At the MACE-MPA-0 (machine-learned potential) level, orthorhombic TaScO4 (Cmmm, No. 65) (on the lattice of YTaO4) (remark: without LO-TO splitting) shows a top optical phonon of 667 cm⁻¹.

At the LDA level, tetragonal GaCuS2 (P4/mmm, No. 123) (+3% uniaxial strain along [001]) (remark: without LO-TO splitting) shows a top optical phonon of 293 cm⁻¹. In experiments on unstrained GaCuS2 (chalcopyrite, I-42d), the highest zone-centre phonon is 372 cm⁻¹ (Raman spectroscopy).